First-principles data

We ran PBEsol on GeO2 (germanium dioxide) in C2/c, no. 15 (under biaxial strain of -0.8% in the (001) plane) and found that its calculated smallest direct gap is 3.413 eV. When unstrained GeO2 (rutile, P42/mnm) is measured, the band gap is 4.6 eV (single crystal, spectroscopic ellipsometry).

We ran HSE06 on 2H-SnS2 in P-3m1 and found that its calculated smallest direct gap is 2.678 eV. In the lab, SnS2 (P-3m1) shows a smallest direct gap of 2.88 eV (optical measurement).

We ran r2SCAN on ordered Hf0.25Ti0.75O2 in P-4m2, no. 115 and found that its calculated smallest direct gap is 2.820 eV.

We ran GW (G0W0@PBE) on rock-salt CsF in Fm-3m (+1% biaxial strain in the (001) plane) and found that its calculated smallest direct gap is 8.497 eV.

We ran HSE06@PBE on ferroelectric orthorhombic hafnium oxide (uniaxial strain ε = +1% along [100]) and found that its calculated smallest direct gap is 6.506 eV. Experimentally, unstrained HfO2 (phase not stated) has a smallest direct gap of 5.9 eV.

We ran PBE on Hf3N4 (hafnium(IV) nitride) in Fd-3m, no. 227 and found that its calculated smallest direct gap is 1.050 eV. When Hf3N4 (cubic Th3P4 type, I-43d) is measured, the band gap is 1.8 eV (nearly direct; spectroscopy combined with theory, soft X-ray spectroscopy).

We ran mBJ on enargite-type copper selenophosphate and found that its calculated smallest direct gap is 0.608 eV. Experimentally, it has a band gap of 1.35 eV (optical band gap).

When ordered Ba0.5Sr0.5ZrO3 in Imm2, no. 44 (uniaxial strain ε = -1.2% along [001]) is calculated with RPBE, the calculated smallest direct gap is 3.549 eV.